{"compound": "YSi2NbO8", "space_group": "I-4m2", "method": "r2SCAN meta-GGA", "V/N [Å³/atom]": 11.1}
{"compound": "Al2CO", "space_group": "R-3m, No. 166", "system": "under biaxial strain of +0.75% in the (10-10) plane", "method": "PBE0", "calculated min. direct gap [eV]": 2.366}
{"compound": "Lu4NO3", "space_group": "Pm-3m, No. 221", "method": "TPSS", "remark": "doubtful: the cell may not be fully relaxed", "E_form [eV atom⁻¹]": -2.62}
{"compound": "MgCd2HgS4", "space_group": "I-42m, No. 121", "system": "under biaxial strain of +1% in the (001) plane", "method": "B3LYP+SOC", "calculated bandgap energy [eV]": 2.38}
{"compound": "Li4AgAu3O4", "space_group": "C2/m, No. 12", "method": "GGA-PBEsol", "mean bond length between the O site and its 6 nearest neighbours [angstrom]": 2.112}
{"compound": "FeCo3Sn8", "space_group": "P422, No. 89", "method": "r2SCAN meta-GGA", "remark": "doubtful: a missing or small moment may come from starting with too little spin, or none", "crystal density [g/cm³]": 9.075, "nearest-neighbor distance averaged over all atoms [angstrom]": 2.707, "cell parameter a [angstrom]": 6.302, "lattice parameter c [angstrom]": 5.448, "average distance d_avg from Fe to the 10 nearest atoms [angstrom]": 2.707, "average distance d_avg from Co to the 10 nearest atoms [angstrom]": 2.718}
{"compound": "BaCaBeSb2", "space_group": "Cmc21, No. 36", "system": "under biaxial strain of -1.6% in the (100) plane", "method": "r2SCAN meta-GGA", "cell parameter a [angstrom]": 4.607, "lattice constant b [angstrom]": 17.69, "lattice parameter c [angstrom]": 7.241, "crystal density [g/cm³]": 4.839, "nearest-neighbor distance averaged over all atoms [angstrom]": 2.896, "d_min(Sb–first shell) [angstrom]": 2.652}
{"compound": "Mg2Hg2SSe3", "space_group": "P3m1", "method": "PET-OMAD-S (machine-learned potential)", "V/N [Å³/atom]": 26.6}
{"compound": "Ag2Al2Se3Te", "space_group": "C2, No. 5", "system": "under biaxial strain of -1% in the (001) plane", "method": "DFT-LDA", "calculated min. direct gap [eV]": 1.165}
{"compound": "MgGeO3", "space_group": "R32", "method": "HSE06 hybrid DFT", "calculated min. direct gap [eV]": 5.019, "experiment": "MgGeO3 (Pbca): optical gap = 5.68 eV (polycrystal, 295 K, diffuse reflectance)"}
{"compound": "PbSbO2I", "space_group": "Cmcm", "method": "HSE06 hybrid DFT", "calculated bandgap energy [eV]": 2.54, "experiment": "PbSbO2I (alloy, I4/mmm): band gap = 2.48 eV (UV/Vis diffuse reflectance)"}
{"compound": "MgCd3S2Se2", "space_group": "R-3m", "method": "PET-OMAD-S (machine-learned potential)", "Voigt–Reuss–Hill shear modulus [GPa]": 35.04, "Hill Young's modulus EH [GPa]": 90.58, "elastic modulus C11 [GPa]": 116.7, "elastic modulus C12 [GPa]": 48.17, "elastic modulus C13 [GPa]": 52.27, "elastic modulus C33 [GPa]": 116.9}